| compound | space group | case | method | remark | result | experiment |
|---|---|---|---|---|---|---|
| LaGa2Sb | P4/mmm | - | GGA-PBEsol | - | atomic volume 23.1 Å³/atom | - |
| Ga2S5 | I4/m | - | GGA-PBEsol | - | ΔEf -0.40 eV per atom | - |
| Fe3GaGe2 | Cmmm | - | r²SCAN | - | a 4.991 angstrom; unit-cell edge length b 8.642 angstrom; unit cell dimension c 4.056 angstrom; D_calc 7.262 g/cm^3; average nearest-neighbor distance ⟨dNN⟩ 2.489 angstrom; mean interatomic distance between gallium and its 6 nearest neighbouring atoms 2.495 angstrom | - |
| BeCdGeS2O2 | C2 | - | HSE06 | - | calculated band gap Eg 2.45 eV | - |
| Ir2NiCuAl4 | Cmmm | - | HSE06 | - | Debye temperature (elastic) 424.1 K | - |
| InGa6P7 | R3m | ε_biax = +1% in the (0001) plane | GGA-PBEsol | - | atomic volume 21.2 Å³/atom | - |
| herzenbergite (SnS) | - | - | PET-OMAD-S (machine-learned potential) | doubtful: it relaxed to a cell whose proportions differ from the given one's by over 8% | lattice thermal conductivity at 300 K, averaged over x, y and z 1.864 W/(m K); Tr(κL)/3 at 300 K with zero isotopic mass variance 1.885 W/(m K) | thermal conductivity = 1.23 W/(m K) (polycrystal, 295 K, less the electrons' part, laser flash) |
| B2PSb | R3m | - | PET-OMAD-S (machine-learned potential) | - | ΔEf 0.10 eV per atom | - |
| CoPt | Pmma | - | LDA | not the ground state | mean density of states in a window of roughly ±0.4 eV centred on EF 1.612 states/eV per atom; maximum site-projected spin moment 1.771 μB | CoPt (P4/mmm): ordered moment = 1.7 μB (for Co, on a powder) |
| In3AlP4 | I-42m | - | HSE06 | - | calculated minimum direct energy gap 1.990 eV | In3AlP4 (alloy, P63mc): band gap = 2.05 eV (nanostructure, 300 K, cathodoluminescence) |
| Cs2HSeI | P2_1/m | - | TASK | doubtful | hole effective mass mh* harmonically averaged over directions 3.732 mₑ | - |
| NbRuB | P-62m | - | r²SCAN | - | ΔEf -0.59 eV per atom | - |
| Ru2Rh3Al5 | P4/mmm | - | GGA-PBEsol | without LO-TO splitting | maximum zone-center phonon frequency (no LO-TO splitting) 397 1/cm | - |
| BaAu2Te2 | I4/mmm | - | r²SCAN | - | electron effective mass 0.19 mₑ | - |
| Ti3HfC2N2 | Cmmm | - | GGA-PBEsol | - | Debye temperature (elastic) 786.8 K | - |
| Ba2TaSnO6 | P4/mmm | uniaxially strained by -0.75% along [110] | GGA-PBEsol | - | atomic volume 14.3 Å³/atom | - |